DFT results

beta-lithium stannate (0 0 1) surface by r2SCAN meta-GGA => surface energy 0.77 J/m2
CaY2Ge4O12 (Cmme) by BSE on r2SCAN => linear dichroism of the O K edge 2.18 Mb, depth of the O K edge's first peak under the conduction band by the Bethe-Salpeter equation 1.4 eV
Cu2ZnSiTe2S2 (#42) by r2SCAN meta-GGA => density 5.09 g/cm³, energy above competing phases 81 meV/atom, cohesive energy 3.43 eV/atom
GeSiTe3 (10-13) surface (#162) by r2SCAN+D4 => surface energy 0.22 J/m2
HgGeTeO6 (P312) by Boltzmann equation in r2SCAN => share of the lattice thermal conductivity that is tunnelling between modes at 300 K by the Boltzmann equation in r2SCAN 3.45 %, ratio of the best direction's lattice thermal conductivity to the worst's at 300 K by the Boltzmann equation in r2SCAN 2.25, lattice thermal conductivity in its worst direction at 300 K by the Boltzmann equation in r2SCAN 3.42 W/(m K), mean width of the phonons, as a share of their frequency, at 300 K by the Boltzmann equation in r2SCAN 1.26 %, mean lattice thermal conductivity in r2SCAN at 300 K 6.3 W/(m K)
ScTiRu2 (#225) by r2SCAN meta-GGA => resistivity at 300 K of a square wire 8 nm wide in r2SCAN, with any correction for spin-orbit coupling 16.6 μΩ cm, Drude lifetime of the electrons at 300 K in r2SCAN, with any correction for spin-orbit coupling 21.6 fs, phonon-limited resistivity at 77 K by Ziman's formula in r2SCAN, with any correction for spin-orbit coupling 0.72 μΩ cm, plasma energy in r2SCAN, with any correction for spin-orbit coupling 6.23 eV, rise of the phonon-limited resistivity with temperature at 300 K in r2SCAN, with any correction for spin-orbit coupling 0.379 % per K, ratio of the highest to the lowest resistivity by direction 1.00
La2PSe (#166) by anisotropic Eliashberg theory in r2SCAN => superconducting temperature by anisotropic Eliashberg theory in r2SCAN 0.0 K
Sr2CaBN3 (#123) by HSE06 hybrid DFT => theoretical least direct gap 1.75 eV, density 3.84 g/cm³, energy above competing phases 16 meV/atom
Ca2InN (Cmcm) by linear response in r2SCAN => electron-phonon coupling λ 0.87
WGe2 (I4/mmm) by r2SCAN, from the Fermi surface => mean plasma frequency 2.91 eV
GeS2 (germanium disulfide) (#227) by r2SCAN meta-GGA => density 3.86 g/cm³, energy above competing phases 164 meV/atom, cohesive energy 3.50 eV/atom; vs lab value: GeS2 (phase not stated): density 2.9 g/cm³, cohesive energy 3.63 eV per atom (heats of formation)
Zr4SiC3 (#194) by anisotropic Eliashberg theory in r2SCAN => superconducting temperature by anisotropic Eliashberg theory in r2SCAN, with any correction for spin-orbit coupling 1.6 K
YCu2Ge2 (#139) by r2SCAN+rVV10 => ratio of the second-greatest to the greatest of the three principal plasma energies 1, share of sunlight that a flat surface absorbs 45 %, transmittance of daylight through a film 10 nm thick 30 %, plasmonic quality −ε1/ε2 at 633 nm 0.08, reflectance at 633 nm 51 %, contrast of the reflectance between polarisations at 633 nm 13 points
Sc2Mg2Ag (#139) by revTPSS => density 3.77 g/cm³, states at Fermi level 0.83 per eV per atom
tetragonal diiron boride (1 1 0) surface by r2SCAN meta-GGA => surface energy 3.05 J/m2
Zr2Ir (1 0 1) surface (#140) by r2SCAN meta-GGA => surface energy 1.87 J/m2
perovskite YTiO3 (Pnma) by Boltzmann equation in r2SCAN+U => share of the lattice thermal conductivity that is tunnelling between modes at 300 K by the Boltzmann equation in r2SCAN+U 8.67 %, mean width of the phonons, as a share of their frequency, at 300 K by the Boltzmann equation in r2SCAN+U 1.95 %
Ba3Cr2Se6 (#167) by r2SCAN meta-GGA => net moment 0.00 μB/atom
TbFe2Ge2 (0 0 1) surface (#139) by r2SCAN meta-GGA => work function 3.03 eV
LiYbPb (#187) by r2SCAN meta-GGA => volume 24.7 Å³/atom; vs lab value: volume 25.42 Å³/atom (293 K, diffraction)
TiV2MoZn2C2 (#156) by r2SCAN meta-GGA (remark: the magnetic order is undecided) => largest atomic moment 0.12 μB, magnetisation 0.02 T, size of the spin polarisation at Fermi level 3 %, lead of parallel spins over the best other order 2 meV per magnetic atom
MoRh2 (Pnma), (013) surface by r2SCAN meta-GGA => surface energy 2.91 J/m2
Hf2SnP (#194) by r2SCAN, intrinsic part, bands filled at 300 K => spin Hall conductivity in r2SCAN with the spin along its own flow 84 ħ/e S/cm, spin Hall conductivity in r2SCAN -742 ħ/e S/cm
BiSbO5 (#19) by HSE06 hybrid DFT => theoretical least direct gap 1.90 eV